DFT results

compound  symmetry  case  theory  theoretical band gap [eV]  experimental value
Hf3Zr3CoIn2  P-62m  -  PBEsol+DMFT  0.00  -
Ti4AlSb  -  (110) film, about 10 Å thick (on the ordered crystal's own axes)  r²SCAN  0.00  -
ordered In0.4Ga0.6P0.8As0.2(100) slab  Imm2, No. 44  4.0 Å thick film  HSE  2.15  -
zirconium diselenide  Fd-3m, No. 227  -  r2SCANh  0.79  ZrSe2 (P-3m1): band gap = 1.18 eV
W2TaS6  Cm, No. 8  nanosheet, 2 monolayers  rVV10  0.00  -
HgAsP(11-20) slab  R3m, No. 160  8.7 Å thick film  HSE  0.37  -
Co3Pt2Al  -  (110) film, about 8 Å thick ({110} on the underlying tetragonal axes), with Mn for the outermost Al  HSE  0.00  -
Sr2MgBi2  Cmc21  -  LDA  0.40  -
SrCoZnP  P4/nmm  (101) surface, 7.0 Å film  r²SCAN  0.00  -
CaRbCO3F(11-20) slab  P-6m2, No. 187  5.1 Å thick film  r2SCAN+D3(BJ)-ATM  4.66  -
NiCo4Ir2  Imm2, No. 44  -  PBEsol+DMFT  0.00  -
TlHgYMg(110) slab  F-43m, No. 216  12.7 Å thick film  HISS+SOC  0.00  -